Calculated properties

compound  space group  case  method  remark  result  experiment
Sb₄S₂TeSe₃  Pm, No. 6  -  TPSSh  doubtful: it includes the strain energy of another functional's geometry  energy of mixing from Sb2STe2 and Sb2SSe2 in the R-3m structure -3.960 meV/atom  -
LiTiRhSi  F-43m, No. 216  -  TASK  -  hole mass (harmonic mean over directions) 0.874 m_e  -
BaSr₂CdTe₄  Cmmm, No. 65  -  SCAN  -  formation energy -1.51 eV/atom  -
LaAsO₄  I4₁/amd, No. 141  -  DFT-HSE06  -  computed band gap 6.16 eV  -
Al₅PSb₄  R3m, No. 160  -  DFT-PBEsol  without LO-TO splitting  highest zone-center phonon frequency 415 cm-1  -
SrSiN₂  I-42d, No. 122  -  DFT (LDA)  -  hole mass (harmonic mean over directions) 1.234 m_e  -
CaMgZnAl  F-43m, No. 216  under 4.5 GPa pressure  DFT-HSE06  without LO-TO splitting  highest zone-center phonon frequency 285 cm-1  -
InTaO₄  Cmmm, No. 65  +1.5% shear, axes [010] and [100]  DFT-PBEsol  without LO-TO splitting  highest zone-center phonon frequency 792 cm-1  unstrained InTaO4 (P2/c): highest zone-centre phonon = 829 cm⁻¹ (powder, Raman scattering)